First-principles data

r2SCAN meta-GGA gives hexagonal SrSi4O9 (space group P-6c2) a hole mass (harmonic mean over directions) of 1.983 m_e, a shear modulus (Hill average) of 78.72 GPa, a Young's modulus (Hill average) of 200.3 GPa, an elastic constant C11 of 235.6 GPa and an elastic constant C12 of 73.06 GPa.

r2SCAN meta-GGA predicts that Pb3SnS4 (space group C2/c) (-1.5% uniaxial strain along [001], other dimensions held) has an energy relative to the unstrained cell of 2.002 meV/atom and a uniaxial stress, positive in tension of -1.566 GPa.

PET-MAD-S 1.6 (machine-learned potential) gives LiAg2PSe4 (space group I-4) a bulk modulus of 41 GPa.

r2SCAN meta-GGA gives tetragonal BAl4N2P3 (space group I-4m2) an energy of formation of -0.77 eV per atom.

DFT (PBEsol) predicts that orthorhombic NiNa2O2 (space group Immm) (-1.5% biaxial strain parallel to (100)) has an energy relative to the unstrained cell of 3.251 meV/atom and a mean in-plane stress, positive in tension of -2.692 GPa.

HSE06 hybrid DFT gives ThSi2-type YSi2 (space group I41/amd) a bulk modulus of 90 GPa.

r2SCAN meta-GGA predicts that tetragonal Sn2MgS2Se (space group I4mm) (constrained to the MgPb2S2Se lattice) has a mean distance to the nearest neighbour of 2.577 Å and a mean distance from the Sn site to its 6 nearest neighbours of 3.004 Å.

HSE06 hybrid DFT predicts that AuTaBr6 (space group R-3) (at 2 GPa) has a mean electron mass of 0.74 electron masses.

PET-OMat-S (machine-learned potential) predicts that trigonal Sn2BaTe3 (space group P-3m1) (-1.2% uniaxial deformation along [0001]) has an energy relative to the unstrained cell of 0.489 meV/atom and a uniaxial stress, positive in tension of -0.358 GPa.

DFT (PBEsol) predicts that tetragonal InAg2AsS4 (space group I-4) has a volume of 23.8 Å³ per atom.

vdW-DF-cx predicts that monoclinic InRuO4 (space group P2_1/c) (remark: doubtful: it includes the strain energy of another functional's geometry) has an energy of formation of -1.36 eV per atom.

PET-MAD-S 1.6 (machine-learned potential) predicts that rhombohedral Ga5N4Sb (space group R3m) has an energy of formation of -0.43 eV per atom.

DFT (PBEsol) gives tetragonal CuDyOSe (space group P4/nmm) (-0.75% biaxial strain parallel to (100)) a volume of 15.7 Å³ per atom.

Stillinger-Weber (force field) predicts that rhombohedral ZnHgSSe (space group R3m) ((0001) biaxial strain, ε∥ = +3%, ε⊥ = 0) has an energy relative to the unstrained cell of 20.36 meV/atom and a mean in-plane stress, positive in tension of 4.409 GPa.

GW (G0W0 from r²SCAN) predicts that vacancy-ordered double perovskite cesium hexachloroplatinate (+1.6% [110] uniaxial strain, lateral dimensions fixed) has a theoretical smallest direct gap of 4.591 eV. In the lab, unstrained Cs2PtCl6 (Fm-3m) shows an optical gap of 2.16 eV (powder).

r2SCAN meta-GGA predicts that Cd2Zn3Te2O3 (space group P1) has a mean electron mass of 0.10 electron masses.

vdW-DF-C09 predicts that monoclinic SiF4 (silicon tetrafluoride) (space group C2/c) (+2% biaxial strain parallel to (001)) has a theoretical band gap of 7.46 eV.

rev-vdW-DF2 predicts that Pt3ZrTeSe7 (space group P3m1) (at 1 GPa) has a volume of 22.0 Å³ per atom.

r2SCAN meta-GGA gives Cr8Ir (space group I4/mmm) (-3% uniaxial strain along [001]) a volume of 11.5 Å³ per atom.

rigid-ion Morse (force field) gives Anh-B (Mg14Si5O24) a volume of 10.0 Å³ per atom. In the lab, it shows a volume of 9.72 Å³/atom (diffraction).

rVV10 gives rhombohedral TaSe2 (tantalum diselenide) (space group R3m) (at p = 6 GPa) a volume of 20.7 Å³ per atom. As measured, TaSe2 (P63/mmc) at ambient pressure has a volume of 21.67 Å³/atom (diffraction).

rev-vdW-DF2 gives CuInSb (space group I4mm) (remark: doubtful) a mean Fermi velocity of 8.760 10⁵ m/s.

PET-OMat-S (machine-learned potential) predicts that tetragonal InAg2CuBa (space group I4mm) (+3% uniaxial deformation along [001]) has an energy relative to the unstrained cell of 1.019 meV/atom and a uniaxial stress, positive in tension of 0.429 GPa.

DFT-LDA gives cubic ZnCuNi2 (space group Fm-3m) (remark: doubtful: it includes the strain energy of another functional's geometry) an energy of formation of -0.13 eV per atom.